Sr2RhO4 [I4/mmm]; GGA-PBEsol; unit cell dimension a: 3.871 Å; lattice constant c: 12.56 Å; density: 6.038 g/cc; nearest-neighbor distance averaged over all atoms: 2.101 Å [measured: a = 3.85, c = 12.9 Å (K2MgF4 type)]
ScGaAl2N4 [Cm]; PW91; calculated bandgap energy: 2.92 eV
CdAlS2F [P4/mmm]; LDA; density of states within about 0.2 eV of the Fermi energy: 0.195 states/eV per atom; G_VRH: 50.37 GPa; polycrystalline Young's modulus (Hill): 130.6 GPa; stiffness matrix element C11: 186.1 GPa; stiffness matrix element C12: 87.72 GPa; stiffness matrix element C13: 40.34 GPa
ordered Hf₀.₆Zr₀.₄N [C2/m, no. 12], -2% uniaxial strain along [100]; r²SCAN; longest N–neighbour distance in the first coordination sphere: 2.350 Å; mean transverse normal strain: 0.597 %
Hg1 S1 Sn1 Te1 [P4/mmm, no. 123]; GGA-PBEsol; formation enthalpy: -0.21 eV atom⁻¹
Ge3 Nb1 Si3 W2 [I4mm, no. 107]; LDA; density of states within about 0.2 eV of the Fermi energy: 0.257 states/eV per atom
BaTiO3 [Pm-3m], on the lattice of PbTiO3; RPBE (remark: doubtful); reciprocal of the direction-averaged inverse hole effective mass: 1.073 m0
ordered Sn₀.₀₆₂₅Ge₀.₀₆₂₅Si₀.₈₇₅ [P4̄2m, no. 111], +1.5% uniaxial strain along [001]; PET-OMAD-S (machine-learned potential); cell volume per atom: 21.0 Å^3/atom
CdHgTe2 [P3m1]; Stillinger-Weber (force field); cell volume per atom: 33.8 Å^3/atom
VNi3N [Pm-3m]; SevenNet-l3i5 (machine-learned potential); G_VRH: 42.75 GPa; polycrystalline Young's modulus (Hill): 121.0 GPa; stiffness matrix element C11: 304.5 GPa; stiffness matrix element C12: 205.9 GPa; stiffness matrix element C44: 38.88 GPa; Poisson's ratio from the Hill-averaged bulk and shear moduli: 0.415
ordered AlP₀.₅As₀.₅ [R3m, no. 160]; GGA-PBEsol; frequency of the lowest Γ-point optical mode (negative values denote imaginary frequencies): 85.49 cm⁻¹
chalcopyrite magnesium silicon nitride, +3% uniaxial strain along [110], other dimensions held; HSE06@PBE; calculated bandgap energy: 4.77 eV [measured: unstrained MgSiN2 (wurtzite-type superstructure, orthorhombic, Pna21): band gap = 5.6 eV (powder, X-ray absorption and emission spectroscopy)]
L10 PtNi [P4/mmm]; WC; density of states within about 0.2 eV of the Fermi energy: 1.973 states/eV per atom
Ga3 Ni2 Y1 [P6/mmm, no. 191]; GGA-PBE; net magnetization: 0.00 Bohr magnetons per atom
Al1 Co1 F7 Tl2 [Imma, no. 74]; r²SCAN; net magnetization: 0.00 Bohr magnetons per atom
ordered Ta₀.₅Nb₀.₅N [P6̄m2, no. 187]; MACE-MPA-0 (machine-learned potential); bulk modulus: 404 GPa
C6 Hf1 Ta4 W1 [P3m1, no. 156]; GGA-PBE; density of states within about 0.4 eV of the Fermi energy: 0.317 states/eV per atom
Al1 Ga1 In1 N3 [P3m1, no. 156]; GGA-PBE; electron band mass: 0.12 m0
BiSbTe3, sheet, -3% biaxial strain in its plane; PBE+D3; electron band mass: 0.11 m0
ordered Cd₀.₅Hg₀.₅Se₀.₅Te₀.₅ [R3m, no. 160], at 1 GPa; LDA; cell volume per atom: 30.1 Å^3/atom
B2 HfCo; GGA-PBEsol (remark: not the ground state); cell volume per atom: 15.1 Å^3/atom [measured: volume = 15.84 Å³/atom (diffraction)]
C2 Ta1 Zr1 [Pmm2, no. 25], +1% biaxial strain in the (010) plane, other dimensions held; MACE-MPA-0 (machine-learned potential); strain energy Es: 4.399 meV per atom; average of the two in-plane principal stresses (tension taken as positive): 5.472 GPa
IrCo2Ni [P4/mmm]; GGA-PBEsol (remark: not the ground state); ħω_p,c: 5.042 eV; orientationally averaged ρλ figure of merit: 5.301 10⁻¹⁶ Ω m²; in-plane ρ0 × λ (⊥ c): 4.720 10⁻¹⁶ Ω m²; c-axis resistivity scaling figure of merit (ρ0λ): 7.033 10⁻¹⁶ Ω m²
β-disodium disulfide, at 6 GPa; GGA-PBEsol (remark: doubtful); reciprocal of the direction-averaged inverse hole effective mass: 0.823 m0
Ba2 O6 Pb1 Zr1 [P4/mmm, no. 123], on the lattice of Ba2ZrTiO6; GGA-PBE; calculated Eg^dir: 2.460 eV
As1 B1 In1 N1 [P3m1, no. 156]; revTPSS; density of states within about 0.2 eV of the Fermi energy: 0.383 states/eV per atom
ordered Sn₀.₁₂₅Ge₀.₈₇₅ [Amm2, no. 38], +2% uniaxial strain along [100]; LAK; density of states within about 0.2 eV of the Fermi energy: 0.011 states/eV per atom
PbHgSe2, sheet, -1.5% biaxial strain in its plane; PET-MAD-S 1.6 (machine-learned potential); strain energy Es: 3.511 meV per atom; mean normal membrane stress (tension positive): -0.944 N/m
Cl1 F1 Rb2 [P4/mmm, no. 123]; PET-MAD-S 1.6 (machine-learned potential); G_VRH: 12.28 GPa; polycrystalline Young's modulus (Hill): 30.67 GPa; stiffness matrix element C11: 35.95 GPa; stiffness matrix element C12: 18.87 GPa; stiffness matrix element C13: 6.14 GPa; stiffness matrix element C33: 48.84 GPa
sodium ferrite [R3̄m, no. 166], no spin; LDA; calculated bandgap energy: 0.00 eV
caesium calcium hydride [Pm3̄m, no. 221], -1% biaxial strain in the (111) plane; HSE06@PBE; calculated Eg^dir: 4.179 eV
MoSeTe, sheet; HSE06; calculated Eg^dir: 1.852 eV